DFT results

We ran MACE-MPA-0 (machine-learned potential) on Sr₂BiTaO₆ [I4/m] and found that its lowest optical phonon at the zone centre (negative if imaginary) is -114.5 cm⁻¹.
When Ti6GaPb [Pm-3] is calculated with MACE-MPA-0 (machine-learned potential), the lowest optical phonon at the zone centre (negative if imaginary) is 92.35 cm⁻¹.
When calcite-type InBO₃ [R-3c] (-1.5% biaxial strain in the (0001) plane, other dimensions held) is calculated with DFT-PBEsol, the lowest optical phonon at the zone centre (negative if imaginary) is 140.0 cm⁻¹, the mean electronic relative permittivity is 3.632, the long-wavelength refractive index (mean over directions) is 1.906 and the birefringence (extraordinary less ordinary index) is -0.117. Experimentally, unstrained InBO3 (R-3c) has a refractive index of 1.7521 (along c, minimum-deviation prism).
We ran DFT-PBE on scheelite-type HfGeO₄ (+0.75% uniaxial strain along [110]) and found that its lowest optical phonon at the zone centre (negative if imaginary) is 132.3 cm⁻¹.
We ran PET-MAD-S 1.6 (machine-learned potential) on ordered In₀.₁₂₅Ga₀.₇₅Sc₀.₁₂₅N [P-42m] and found that its lowest optical phonon at the zone centre (negative if imaginary) is 126.1 cm⁻¹.
When PbBeS2 [R-3m] is calculated with SevenNet-l3i5 (machine-learned potential), the lowest optical phonon at the zone centre (negative if imaginary) is -288.2 cm⁻¹.
We ran SevenNet-l3i5 (machine-learned potential) on MoSn₂ [P6₂22] (+0.8% biaxial strain in the (0001) plane) (remark: doubtful: it relaxed to a cell whose proportions differ from the given one's by over 8%) and found that its lowest optical phonon at the zone centre (negative if imaginary) is -94.21 cm⁻¹.
When AuScO₃ [C2/c] is calculated with SevenNet-l3i5 (machine-learned potential), the lowest optical phonon at the zone centre (negative if imaginary) is 93.37 cm⁻¹.
When lonsdaleite (C) is calculated with DFT-PBEsol, the lowest optical phonon at the zone centre (negative if imaginary) is 518.4 cm⁻¹.
We ran DFT-PBEsol on B₆N₅P [R3] (-1.2% biaxial strain in the (0001) plane) and found that its lowest optical phonon at the zone centre (negative if imaginary) is 373.8 cm⁻¹, its mean electronic relative permittivity is 5.668, its long-wavelength refractive index (mean over directions) is 2.381 and its birefringence (extraordinary less ordinary index) is 0.070.
When Cd₃SeTe₂ [P3m1] (-1.2% uniaxial strain along [0001]) is calculated with PET-MAD-S 1.6 (machine-learned potential), the lowest optical phonon at the zone centre (negative if imaginary) is 17.83 cm⁻¹.
We ran DFT (LDA) on SnSi7 [R3] and found that its lowest optical phonon at the zone centre (negative if imaginary) is 99.95 cm⁻¹.
When cubic ZrO2 [Fm-3m] (at 6 GPa) is calculated with SevenNet-0 (machine-learned potential), the lowest optical phonon at the zone centre (negative if imaginary) is 227.3 cm⁻¹.
We ran DFT-PBE on ordered Mg₀.₅Hg₀.₅S [P-4m2] and found that its lowest optical phonon at the zone centre (negative if imaginary) is 53.89 cm⁻¹.
When Mg₆Zn₂PN [P4/mmm] is calculated with PET-OMat-S (machine-learned potential), the lowest optical phonon at the zone centre (negative if imaginary) is -152.6 cm⁻¹.
When Sr₂SnNbO₆ [P4/mmm] is calculated with SevenNet-0 (machine-learned potential), the lowest optical phonon at the zone centre (negative if imaginary) is 36.74 cm⁻¹.